Ge substituting for Nb in wolframite-type ScNbO4 [P2/c] (1 in 8) was studied in DFT (r2SCAN), where its calculated widest gap near the Fermi level equals 3.579 eV and its calculated gap between filled and empty levels equals 0.070 eV. In experiments on ScNbO4 (P2/c), the optical gap is 4.8 eV (from a fit with excitons, not a Tauc plot, at room temperature, by diffuse reflectance, on a powder). the NbV4W5 (110) surface [P4/mmm] (4.4-Å-thick slab) was studied in DFT (LDA), where its calculated band gap equals 0.00 eV. Within DFT (r2SCAN), a neutral In vacancy (12-fold site) in BaPt4In6 [P-6m2] (33-atom cell) is found to have a mean outward shift of the defect site's first shell of neighbours of -0.039 Å and a largest shift of a host atom of 0.207 Å. Au substituting for Be in Be2Zn2STe3 [P-4m2] (1 in 8) was studied in hybrid DFT (HSE06) (remark: doubtful: it includes the strain energy of another functional's geometry), where its substitution energy equals 1.66 eV.